{"compound": "ScNbN2", "space_group": "P3m1", "method": "PBEsol", "volume [Å³/atom]": 10.7}
{"compound": "Na2Ge2Se5", "space_group": "P21/c", "method": "HSE06", "volume [Å³/atom]": 30.0, "experimental value": "Na2Ge2Se5 (Pna21): volume 26.54 Å³/atom (293 K, diffraction)"}
{"compound": "ordered ZnS0.25Se0.75", "space_group": "#38", "method": "PBEsol", "volume [Å³/atom]": 21.6}
{"compound": "Cs2TiCl2Br4", "space_group": "#139", "method": "r²SCAN", "volume [Å³/atom]": 33.7}
{"compound": "Pb2HgSSe2", "space_group": "Cmc21", "method": "HSE06", "volume [Å³/atom]": 29.1}
{"compound": "Zr3Co2Cu intermetallic", "space_group": "#123", "system": "(001) in-plane biaxial strain of -0.5%", "method": "PBEsol", "volume [Å³/atom]": 15.8}
{"compound": "Cd3Mg3TeS3Se2", "space_group": "#8", "method": "PBEsol", "volume [Å³/atom]": 26.3}
{"compound": "strontium zirconium antimonide (SrZrSb)", "space_group": "#139", "system": "(001) in-plane biaxial strain of +2.4%", "method": "MACE-MPA-0 (machine-learned potential)", "volume [Å³/atom]": 30.1}
{"compound": "TaIr7", "space_group": "Fm-3m", "method": "GFN1-xTB (tight binding)", "volume [Å³/atom]": 14.7}
{"compound": "In6AlN3As4", "space_group": "#160", "method": "mBEEF", "volume [Å³/atom]": 17.4}
{"compound": "Pt2Mo-type VNi2", "system": "(001) in-plane biaxial strain of +3.6%", "method": "HSE06", "volume [Å³/atom]": 11.5, "experimental value": "unstrained VNi2 (Immm): volume 11.57 Å³/atom (diffraction)"}
{"compound": "C20H20S2", "space_group": "#2", "system": "at 2 GPa", "method": "PET-MAD-S 1.6+D3(BJ) (machine-learned potential)", "volume [Å³/atom]": 8.3, "experimental value": "C20H20S2 (P-1) at ambient pressure: volume 10.03 Å³/atom (300 K, diffraction)"}